Crystal	Space group	Case	Theory	Remark	E_vac − EF [eV]	expt.
Hf1 N3 Zr2 (001)	I4/mmm	slab thickness = 6.9 Å	PBE	-	2.1	-
TaWSi4	Cmmm	(010) surface, 8.0 Å film	r²SCAN+SOC	-	4.3	-
Al4 Ta1 Ti1 (010)	Amm2	slab thickness = 5.9 Å	PBE	-	4.3	-
hcp Co (0001)	-	slab thickness = 6.0 Å	PBE	-	5.0	work function 5.1 eV (hcp, (0001) face, 300 K, photoemission)
B2 CoFe (110)	-	slab thickness = 12.1 Å	PBEsol	-	4.9	-
Pd1 Zn1	-	slab cut parallel to the (101) plane, approximately 9 Å thick, with Hg on the outermost Zn sites	LDA	-	4.6	-
delta-TiH2	Fm-3m	(111) surface, 12.8 Å film	r2SCAN	-	4.1	-
Janus PtSSe	P3m1	two-dimensional structure, 5-layer	LDA	-	4.4	-
Pb1 Sn1 Te2 (010)	C2/m	slab thickness = 6.9 Å	PBE	-	4.4	-
Ir1 O2 (100)	P42/mnm	slab thickness = 6.7 Å	PBE	-	6.3	-
Fe5 Ni1 (11-20)	R-3m	slab thickness = 5.8 Å	PBE	-	4.3	-
Sb2 Te3	-	P_Te (3-fold site) in a sheet, doped with 8.33% phosphorus	PBE	doubtful	5.0	-
3R-NbSe2	-	two-dimensional structure, 2-layer	rev-vdW-DF2	-	5.8	NbSe2 (P63/mmc): work function 5.9 eV
Ag	Fm-3m	(111) surface, 7.2 Å film	LDA	-	5.0	work function 4.62 eV (fcc, (111) face, 295 K, UPS secondary electron cut-off)
B20 RuGe (001)	P213	slab thickness = 9.6 Å	LDA	-	4.9	-
alpha-Nb2C (100)	Pnma	slab thickness = 21.7 Å	RPBE	-	3.1	-
Mo2 W1 (010)	Fmmm	slab thickness = 4.4 Å	PBEsol	-	4.5	-
cubic VFeSb (110)	-	slab thickness = 10.2 Å	WC	doubtful	4.1	-
ZnAl3C3	R3m	(11-20) surface, 8.4 Å film	LDA	-	5.0	-
L11 NiCu (10-10)	-	slab thickness = 4.3 Å	AM05	-	4.7	-
PtNiGe2	Pmn21	(100) surface, 7.3 Å film	PBE	-	4.6	-
Be1 Ta2 (101)	I4/mcm	slab thickness = 3.8 Å	PBEsol	-	4.2	-
Ge1 Ni1 Pt1 Si1 (110)	P4mm	slab thickness = 7.1 Å	LDA	-	5.0	-
CrB-type YSi (100)	-	slab thickness = 6.4 Å	PBE	-	3.7	-
C5 Hf2 Ta3 (010)	Immm	slab thickness = 6.8 Å	WC	-	3.3	-
L10 NiFe (110)	-	slab thickness = 5.2 Å	r2SCAN	-	4.7	-
Ir1 Pt1 (100)	C2/m	slab thickness = 4.5 Å	rev-vdW-DF2	-	5.8	-
VTaO4	Cmmm	(100) surface, 13.2 Å film	LDA	-	4.7	-
Sc3AlIn2N6	C2/m	(100) surface, 4.7 Å film	PBE	-	3.6	-
Mo1 Re1 Se4	Cm	two-dimensional structure, layer count 1	rev-vdW-DF2	-	4.6	-
BaIn4	I4/mmm	(100) surface, 4.9 Å film	PBE	-	3.8	-
rock-salt LaSe	Fm-3m	(110) surface, 8.5 Å film	PBE	-	2.1	-